crystal	space group	system	method	remark	result	observed
CdAgCu	#74	biaxially strained by -1% in the (010) plane	AM05	-	theoretical energy band gap 0.0 eV	-
In2Ga2NAs3	#160	-	PET-OMat-S (machine-learned potential)	without LO-TO splitting	highest Γ-point phonon frequency 539 cm-1	-
Ge2MnS4	-	freestanding sheet	rev-vdW-DF2	-	E_f -0.5 eV/atom	-
CoCd2TeO6	Fm-3m	on the lattice of CoPb2TeO6	DFT (PBEsol)	-	theoretical energy band gap 0.0 eV	-
MnCoPtNi	#47	-	DFT (PBEsol)	-	atomic volume 12 A^3/atom	-
InAlAsSb	#160	-	DFT (PBE)	-	atomic volume 30 A^3/atom	-
L12 Ni3Fe	-	external pressure of 7.5 GPa	DFT (PBEsol)	-	a-axis lattice constant 3.451 Å; crystallographic density D_x 9.372 g cm⁻³; average nearest-neighbor distance 2.440 Å; minimum first-shell distance around Ni 2.440 Å; d_max from Ni to its first coordination shell 2.440 Å; relative volume change -3.052 %	Ni3Fe (Pm-3m) at ambient pressure: a = 3.545 Å (295 K)
HfP2S6	#43	(001) biaxial strain, ε_∥ = +1%, ε_⊥ = 0	HSE06@PBE	-	theoretical E_g^dir 3.470 eV	-
V3S4	#12	-	DFT (PBEsol)	-	first-shell ⟨d⟩ at the S site 2.388 Å	-
ZnSc2O4	#227	-	DFT (PBEsol)	-	hole conductivity effective mass (directional harmonic mean) 0.922 m_e; polycrystalline shear modulus in the Voigt-Reuss-Hill approximation 75.98 GPa; VRH Young's modulus 197.1 GPa; single-crystal elastic constant C11 240.2 GPa; single-crystal elastic constant C12 122.5 GPa	-
NaMgBO3	#15	+1% strain along [100], no Poisson relaxation	DFT (PBE)	without LO-TO splitting	highest Γ-point phonon frequency 1208 cm-1	-
vacancy-ordered double perovskite Rb2TiCl6	#225	-	DFT (PBE)	-	atomic volume 29 A^3/atom	volume = 27.13 Å³/atom (diffraction)